DFT results

GeBiSbSe₄ in R3m, #160
functional: rSCAN
remark: doubtful: it includes the strain energy of another functional's geometry
formation enthalpy: -0.3 eV atom⁻¹

β-AlGaO₃ in C2/m, #12
functional: SevenNet-l3i5 (machine-learned potential)
formation enthalpy: -2.4 eV atom⁻¹

Sn₅Si₇ in Cm, #8
functional: DFT-r2SCAN
formation enthalpy: 0.1 eV atom⁻¹

ScZn₂CuS₄ in I-42m, #121
functional: SCAN
remark: doubtful: it includes the strain energy of another functional's geometry
formation enthalpy: -1.1 eV atom⁻¹

Ge₅Si₂C in P3m1, #156
functional: DFT (LDA)
formation enthalpy: 0.3 eV atom⁻¹

Sn4SeSO6 in R3m
functional: DFT (LDA)
remark: doubtful: it includes the strain energy of another functional's geometry
formation enthalpy: -1.4 eV atom⁻¹

zinc-blende CdTe in F-43m
functional: PBEsol+D3(BJ)
remark: doubtful: it includes the strain energy of another functional's geometry
formation enthalpy: -0.2 eV atom⁻¹
measured: formation enthalpy = -0.528 eV/atom (293 K)

alpha-gallium orthophosphate
functional: DFT-PBEsol
formation enthalpy: -2.2 eV atom⁻¹
measured: formation enthalpy = -1413 kJ/mol (trigonal)

β-trisilicon tetranitride in P6₃/m, #176
functional: DFT-PBE
remark: doubtful: it includes the strain energy of another functional's geometry
formation enthalpy: -1.0 eV atom⁻¹
measured: formation enthalpy = -828 kJ/mol (powder, 298.15 K, fluorine combustion calorimetry)

Cd2HgS2Se in P3m1
functional: WC
remark: doubtful: it includes the strain energy of another functional's geometry
formation enthalpy: -0.4 eV atom⁻¹

β-Ge3N4 in P63/m
functional: BLYP
remark: doubtful: it includes the strain energy of another functional's geometry
formation enthalpy: 0.1 eV atom⁻¹
measured: Ge3N4 (phase not stated): formation enthalpy = -0.0967 eV/atom (298 K)

ε-gallium(II) telluride, 2D sheet, 1-layer slab
functional: DFT (LDA)
formation enthalpy: -0.3 eV atom⁻¹

AuCuSnBi in P3m1
functional: DFT-PBE
formation enthalpy: 0.0 eV atom⁻¹

BaAl4 in I4/mmm
functional: PBEsol+D3(BJ)
remark: doubtful: it includes the strain energy of another functional's geometry
formation enthalpy: -0.2 eV atom⁻¹
measured: formation enthalpy = -28 kcal/mol (298 K)

platinum dialuminide (PtAl₂) in I4/mcm, #140
functional: DFT-PBEsol
remark: doubtful: it includes the strain energy of another functional's geometry
formation enthalpy: -0.7 eV atom⁻¹
measured: PtAl2 (Fm-3m): formation enthalpy = -252 kJ/mol (quoted from the de Boer and Pretorius compilations)

CoBr₂Cl in Cmcm, #63
functional: rev-vdW-DF2
formation enthalpy: -0.7 eV atom⁻¹